DFT results

Pb$_{2}$S$_{2}$SeSn (space group Imm2) by MACE-MPA-0 (machine-learned potential) (remark: without LO-TO splitting) -> highest Γ-point phonon frequency 191 cm^-1
8H-silicon carbide, biaxially strained by +1.6% in the (10-10) plane, cell otherwise fixed by GGA-PBEsol -> electron band mass 0.38 m_0; vs experimental value: unstrained SiC (phase not stated): electron mass 0.6 m_e
ZrO2 (space group P42/nmc), +3% biaxial strain in the (001) plane by GGA-PBE -> lowest optical phonon frequency at Γ (imaginary shown as negative) -62.72 cm^-1, average electronic part of the relative permittivity 5.566, mean long-wavelength refractive index 2.359, birefringence Δn (n$_{e}$ − n$_{o}$) -0.233; vs experimental value: ZrO2 (tetragonal, P42/nmc): refractive index 2.05 (film, visible region, approximate); unstrained ZrO2 (phase not stated): size of the birefringence 0.07; unstrained ZrO2 (tetragonal, P42/nmc): electronic permittivity 4.9 (average over directions)
C15 Os$_{2}$Th by DFT-LDA -> theoretical band gap 0.00 eV
ordered In$_{0.75}$Ga$_{0.25}$P$_{0.25}$Sb$_{0.75}$ (space group Pmm2), biaxial ε$_{∥}$ = +0.75%, (001) plane by GGA-PBEsol -> cell parameter a 4.455 Å, b lattice parameter 4.461 Å, length of lattice vector c 12.42 Å, theoretical density 5.452 g/cc, mean NN distance 2.679 Å, minimum first-shell coordination distance d$_{min}$ of P 2.613 Å
Al$_{5}$As$_{5}$GaP (space group P3m1), biaxial ε$_{∥}$ = -1.5%, (0001) plane by GGA-PBE -> near-Fermi-level density of states (DOS, window half-width ≈ 0.4 eV) 0.287 states/eV per atom, energy relative to the unstrained structure 4.167 meV/atom, mean in-plane stress (negative in compression) -2.282 GPa
FeGaO$_{3}$ (space group R32), biaxial ε$_{∥}$ = +2.4%, (11-20) plane by optB88-vdW (remark: not the ground state) -> highest spin moment of any atom 4.067 Bohr magnetons; vs experimental value: unstrained FeGaO3 (Pc2_1n, Pna21): ordered moment 3.9 μB (for Fe, Fe1 site)
ZrSiC2 (space group P63mc) by SCAN -> volume per atom 13.3 A^3/atom
strontiofluorite (strontium fluoride) by PBE+D3(BJ) -> volume per atom 16.4 A^3/atom; vs experimental value: volume 15.54 Å³/atom (diffraction)
As$_{4}$CsLaNi$_{4}$ (space group C2/m) by r²SCAN -> volume per atom 19.6 A^3/atom
YNbO$_{4}$ (yttrium niobate) (space group P2$_{1}$), biaxial ε$_{∥}$ = -2%, (001) plane by TPSS -> theoretical E$_{g}$^dir 2.728 eV; vs experimental value: unstrained YNbO4 (C2/c): band gap 4.1 eV
HfZrO4 (space group P-4m2) by GW (G0W0@PBE) -> theoretical band gap 5.84 eV
AuGaTe2 (space group P3m1), +2% biaxial strain in the (0001) plane by r²SCAN+D4 (remark: doubtful) -> avg. Fermi velocity v$_{F}$ 3.562 10⁵ m/s
Ni$_{3}$PtSi$_{4}$ (space group Pm) by r²SCAN -> theoretical band gap 0.00 eV
Ba$_{2}$MnMoO$_{6}$ (space group I4/mmm) by HSE (remark: not the ground state; doubtful: the step to a band edge, which was taken from another method's bands, may not hold here) -> theoretical band gap 1.39 eV
CuMo (space group P4/nmm), in the TiCu lattice by AM05 -> theoretical band gap 0.00 eV
InGaAs2 (space group R3m), on the lattice of InGaP2 by GGA-PBEsol (remark: without LO-TO splitting) -> highest Γ-point phonon frequency 285 cm^-1
Mn2PCl (space group P4mm) by GGA-PBE (remark: doubtful: it includes the strain energy of another functional's geometry) -> enthalpy of formation -0.26 eV/atom
BCCo (space group P-6m2), 1.5 GPa by GGA-PBE -> volume per atom 7.7 A^3/atom
ordered GaP$_{0.8}$As$_{0.2}$ (space group I-4m2) by SevenNet-0 (machine-learned potential) -> bulk modulus B$_{0}$ 70 GPa
Al$_{2}$InN$_{3}$ (space group P3m1), under uniaxial strain of +2% in the [11-20] direction by GGA-PBE (remark: without LO-TO splitting) -> highest Γ-point phonon frequency 757 cm^-1
thortveitite-type cadmium pyrovanadate by PBE+U -> volume per atom 14.9 A^3/atom; vs experimental value: Cd2V2O7 (P-1): volume 12.79 Å³/atom (296 K, diffraction)
Al$_{11}$Mn$_{4}$ (space group P-1), biaxial ε$_{∥}$ = +2.4%, (100) plane by PET-OMat-S (machine-learned potential) -> volume per atom 14.5 A^3/atom; vs experimental value: unstrained Al11Mn4 (P-1): volume 14.45 Å³/atom (diffraction)
Al$_{9}$Ta$_{2}$Ti (space group Fmmm), biaxial ε$_{∥}$ = +1%, (001) plane by GGA-PBEsol -> lowest optical phonon frequency at Γ (imaginary shown as negative) 97.60 cm^-1
CuZr (space group Cm), biaxial ε$_{∥}$ = +1%, (100) plane by GGA-PBE -> volume per atom 17.7 A^3/atom
SiO$_{2}$ (silica) (space group Cc), under uniaxial strain of +1% in the [010] direction by non-SCC DFTB (tight binding) -> volume per atom 14.4 A^3/atom; vs experimental value: unstrained SiO2 (Cc): volume 14.74 Å³/atom (diffraction)
Te$_{8}$TiW (space group P422) by PET-MAD-S 1.6 (machine-learned potential) (remark: without LO-TO splitting) -> highest Γ-point phonon frequency 236 cm^-1
CKO$_{2}$ (space group C2/m) by r²SCAN -> volume per atom 15.1 A^3/atom; vs experimental value: CKO2 (Pbam): volume 14.35 Å³/atom (diffraction)
ordered Hg$_{0.5}$Mg$_{0.5}$S (space group P3m1) by MACE-MPA-0 (machine-learned potential) -> bulk modulus B$_{0}$ 51 GPa
ZrVCN (space group P4/mmm) by GGA-PBEsol (remark: doubtful) -> theoretical band gap 0.00 eV
Mn$_{2}$P$_{2}$PtRu (space group Pmn2$_{1}$) by r²SCAN -> total magnetic moment per atom 1.07 Bohr magnetons per atom
ordered Al$_{0.5}$Ga$_{0.5}$P (space group P3m1), biaxial ε$_{∥}$ = -2%, (0001) plane by GFN1-xTB (tight binding) -> volume per atom 21.2 A^3/atom